Simulation summary

r2SCAN+rVV10 gives Eu2AsSe (space group P4/mmm) a volume of 28 Å³ per atom.
vdW-DF3-opt2 gives Sc2PI2 (space group R-3m) a volume of 26 Å³ per atom.
r2SCAN+rVV10 predicts that AsBaS₃ (space group P2₁/c) has a volume of 26 Å³ per atom.
r2SCAN+rVV10 predicts that ThRuTe (space group P4/nmm) has a volume of 26 Å³ per atom.
r2SCAN meta-GGA gives Sm3Ni2RuAl3 (space group P-62m) a volume of 19 Å³ per atom.
DFT (PBE) predicts that B₂EuIr₂ (space group I4/mmm) has a volume of 16 Å³ per atom. Experiment gives B2EuIr2 (Fddd) a volume of 14.99 Å³/atom (diffraction).
r2SCAN meta-GGA predicts that GeNdNi₂Si (space group I4mm) has a volume of 16 Å³ per atom.
r2SCAN meta-GGA gives CeRh₆Si₄ (space group P-6m2) a volume of 15 Å³ per atom.
r2SCAN meta-GGA gives Ge₂LaRu₂ (space group I4/mmm) a volume of 19 Å³ per atom.
r2SCAN meta-GGA predicts that Ir₃Zn (space group Pm-3m) has a volume of 14 Å³ per atom.
DFT (PBE) gives InPt (space group P6/mmm) a volume of 21 Å³ per atom.
r2SCAN meta-GGA gives CeRh3 (space group Pm-3m) a volume of 16 Å³ per atom. When it is measured, the volume is 16.28 Å³/atom (diffraction).
r2SCAN+rVV10 predicts that scheelite-type F₄SrZn has a volume of 14 Å³ per atom. Measurements on it find a volume of 14.42 Å³/atom (diffraction).
r2SCAN meta-GGA predicts that Hg₂LuY (space group Fm-3m) has a volume of 25 Å³ per atom.
r2SCAN meta-GGA predicts that Ru2Ga2Al (space group I4/mmm) has a volume of 14 Å³ per atom.
HSE06 hybrid DFT gives InAlSiSe4 (space group I222) a volume of 30 Å³ per atom.
r2SCAN meta-GGA predicts that Ca₂HfSe₄ (space group Fd-3m) has a volume of 29 Å³ per atom.
r2SCAN meta-GGA gives BiNi₂PbY₂ (space group P-4m2) a volume of 22 Å³ per atom.
DFT (PBE) predicts that Na2Au (space group I4/mcm) has a volume of 26 Å³ per atom. Experimentally, it has a volume of 25.31 Å³/atom (diffraction).
r2SCAN+rVV10 gives P₂Th (space group P2₁/m) a volume of 22 Å³ per atom.
r2SCAN meta-GGA gives CaO₆Pb₂U (space group P2₁/c) a volume of 16 Å³ per atom.
r2SCAN meta-GGA gives NaO₄PSr (space group P3m1) a volume of 13 Å³ per atom.
DFT (PBEsol) predicts that AgCu₂Mg (space group Pmmn) has a volume of 14 Å³ per atom.
r2SCAN meta-GGA gives Ga₃Ge₂IrSc₃ (space group Pm) a volume of 17 Å³ per atom.